Computed values

Task: estimate the r²SCAN+rVV10 result for KCuMnSe<sub>2</sub> (No. 119).
Answer: cell volume per atom 22 A^3/atom

As measured, AgInTe2 (I-42d) has a volume of 33.02 Å³/atom (diffraction).
Q: What does DFT (PBE) give for AgInTe2 (Pmc21)?
A: The cell volume per atom is 35 A^3/atom.

Task: estimate the r²SCAN+rVV10 result for BCN (No. 44).
Answer: cell volume per atom 9 A^3/atom

Q: What does DFT (r2SCAN) give for LiSmCu2P2 (P-3m1)?
A: The cell volume per atom is 15 A^3/atom.

Q: What does r²SCAN+rVV10 give for Ca2H3 (P-3m1)?
A: The cell volume per atom is 14 A^3/atom.

Task: estimate the r²SCAN+rVV10 result for Hf<sub>5</sub>Si<sub>3</sub>N (No. 63).
Answer: cell volume per atom 16 A^3/atom

Task: estimate the DFT (r2SCAN) result for Er3Th (Pm-3m).
Answer: cell volume per atom 31 A^3/atom

Task: estimate the DFT (r2SCAN) result for HfMo2O8 (P4/nnc).
Answer: cell volume per atom 15 A^3/atom

Task: estimate the DFT (r2SCAN) result for LiGeP (No. 186).
Answer: cell volume per atom 19 A^3/atom

Task: estimate the DFT (r2SCAN) result for shandite-type Ni<sub>3</sub>In<sub>2</sub>S<sub>2</sub>.
Answer: cell volume per atom 16 A^3/atom

Q: What does DFT (r2SCAN) give for ThPtP (No. 187)?
A: The cell volume per atom is 20 A^3/atom.

Task: estimate the DFT (r2SCAN) result for RuP (Pnma).
Answer: cell volume per atom 13 A^3/atom

Task: estimate the DFT (r2SCAN) result for Mo<sub>4</sub>TcSiB<sub>2</sub> (No. 140).
Answer: cell volume per atom 12 A^3/atom

Measurements on CuScO2 (R-3m) find a volume of 12.75 Å³/atom (diffraction).
Task: estimate the DFT (r2SCAN) result for 3R-CuScO<sub>2</sub>.
Answer: cell volume per atom 13 A^3/atom

Task: estimate the DFT (r2SCAN) result for Ba<sub>2</sub>ZrPoO<sub>6</sub> (No. 148).
Answer: cell volume per atom 16 A^3/atom

Task: estimate the DFT (r2SCAN) result for Na2HgGe (Cmcm).
Answer: cell volume per atom 25 A^3/atom

Q: What does DFT (r2SCAN) give for Na<sub>3</sub>Sb(AsF<sub>6</sub>)<sub>2</sub>F<sub>6</sub> (No. 149)?
A: The cell volume per atom is 14 A^3/atom.

Task: estimate the DFT (r2SCAN) result for Ba2LaVO6 (Cmc21).
Answer: cell volume per atom 18 A^3/atom

Measurements on YIr2Si2 (P4/nmm) find a volume of 16.12 Å³/atom (293 K, diffraction).
Q: What does DFT (r2SCAN) give for YIr<sub>2</sub>Si<sub>2</sub> (No. 129)?
A: The cell volume per atom is 17 A^3/atom.

Task: estimate the DFT (r2SCAN) result for Ca<sub>2</sub>Ir<sub>3</sub>P (No. 166).
Answer: cell volume per atom 17 A^3/atom

Q: What does DFT (r2SCAN) give for Nd<sub>2</sub>TiO<sub>2</sub>S<sub>3</sub> (No. 12)?
A: The cell volume per atom is 20 A^3/atom.

Q: What does DFT (r2SCAN) give for Na<sub>2</sub>NbSbO<sub>6</sub> (No. 14)?
A: The cell volume per atom is 12 A^3/atom.

Task: estimate the DFT (r2SCAN) result for Ta<sub>6</sub>NbAl (No. 200).
Answer: cell volume per atom 18 A^3/atom

Task: estimate the r²SCAN+rVV10 result for phenakite-type Be<sub>2</sub>GeO<sub>4</sub>.
Answer: cell volume per atom 9 A^3/atom

Q: What does DFT (r2SCAN) give for La<sub>3</sub>CuSnO<sub>7</sub> (No. 173)?
A: The cell volume per atom is 15 A^3/atom.

In experiments on SrCaSi (Pnma), the volume is 30.63 Å³/atom (diffraction).
Q: What does DFT (r2SCAN) give for SrCaSi (No. 189)?
A: The cell volume per atom is 30 A^3/atom.

Task: estimate the r²SCAN+rVV10 result for CaSiH<sub>6</sub> (No. 166).
Answer: cell volume per atom 8 A^3/atom

Task: estimate the r²SCAN+rVV10 result for KMnOBr<sub>2</sub> (No. 127).
Answer: cell volume per atom 21 A^3/atom

Q: What does DFT (r2SCAN) give for Mg<sub>4</sub>AuHg (No. 26)?
A: The cell volume per atom is 20 A^3/atom.

Q: What does DFT (r2SCAN) give for Rb<sub>2</sub>Mg<sub>2</sub>HF<sub>5</sub> (No. 123)?
A: The cell volume per atom is 13 A^3/atom.

Experimentally, Sn2P2S6 (P21/c) has a volume of 22.66 Å³/atom (diffraction).
Task: estimate the HSE06+D3 result for Sn<sub>2</sub>P<sub>2</sub>S<sub>6</sub> (No. 148).
Answer: cell volume per atom 23 A^3/atom

Task: estimate the DFT (r2SCAN) result for PtCu<sub>2</sub>Be<sub>3</sub> (No. 160).
Answer: cell volume per atom 10 A^3/atom